Crystal  Symmetry  Case  Method  Remark  Result  experimental value
tetragonal Ir4Rh4Zn4Al3Ga  #111  -  HSE  doubtful  DOS near E_F (about ±0.4 eV) 0.220 states/eV per atom  -
Si5S6  C2/m  +1.6% uniaxial strain along [100], other dimensions held  r²SCAN  -  DOS near E_F (about ±0.4 eV) 0.283 states/eV per atom; elastic strain energy 0.880 meV atom⁻¹; σ_uniaxial (tensile > 0) 1.014 GPa  -
tetragonal Sc5Co4Sb  #123  in the ferromagnetic phase  HSE  -  DOS near E_F (about ±0.4 eV) 0.328 states/eV per atom; degree of spin polarisation around E_F 8.09 %; maximum local spin moment 1.457 μB  -
Hf6NO  P-3  -1% biaxial strain in the (0001) plane  GGA-PBEsol  -  DOS near E_F (about ±0.4 eV) 0.539 states/eV per atom; elastic strain energy 3.057 meV atom⁻¹; half-trace of the in-plane stress tensor (compression negative) -2.980 GPa  -
CuInSe2  C2/m  -  GGA-PBEsol  -  DOS near E_F (about ±0.4 eV) 0.344 states/eV per atom; Hill shear modulus 23.61 GPa; Young's modulus E in the Hill approximation 63.71 GPa; maximum zone-centre phonon frequency ω_max of the modelled cell 260.2 cm⁻¹; Voigt-Reuss-Hill Poisson ratio ν_VRH 0.349; longitudinal sound velocity v_l (polycrystalline) 3.842 km s⁻¹  CuInSe2 (I-42d): shear modulus = 21.81 GPa (polycrystal, 295 K, from pulse-echo speeds of sound), Poisson's ratio = 0.35 (polycrystal, 295 K, from pulse-echo speeds of sound), longitudinal speed of sound = 4.143 km/s (polycrystal, 295 K, ultrasonic pulse-echo); CuInSe2 (chalcopyrite, I-42d): Young's modulus = 68.8 GPa (ultrasound)
orthorhombic La4Bi3Te  #69  -  GGA-PBEsol  -  DOS near E_F (about ±0.4 eV) 0.360 states/eV per atom  -
NbCo3Ge2  P63/mmc  -  AM05  -  DOS near E_F (about ±0.4 eV) 0.730 states/eV per atom; degree of spin polarisation around E_F 2.43 %; maximum local spin moment 0.062 μB  -
orthorhombic Al6PSb5  #47  at a pressure of 3 GPa  GGA-PBEsol  -  DOS near E_F (about ±0.4 eV) 0.470 states/eV per atom  -
orthorhombic MgAgCd2Te4  #40  lattice fixed to that of MgAgZn2Te4  HSE  -  DOS near E_F (about ±0.4 eV) 0.360 states/eV per atom  -
tetragonal NiNbGe2  #129  alternating spin-up and spin-down (001) planes  r²SCAN  -  DOS near E_F (about ±0.4 eV) 0.460 states/eV per atom; maximum local spin moment 0.402 μB  -
tetragonal Fe2NiB  #82  uniaxial [100] strain of +4.5%  HSE  doubtful: the cells may differ in a second way, such as a distortion that only some of them made, so their differences needn't come from the stated change  DOS near E_F (about ±0.4 eV) 0.314 states/eV per atom; degree of spin polarisation around E_F -36.16 %; maximum local spin moment 3.193 μB  -
orthorhombic Cu2Bi2SnO4SeS  #63  -  r²SCAN  -  DOS near E_F (about ±0.4 eV) 0.169 states/eV per atom  -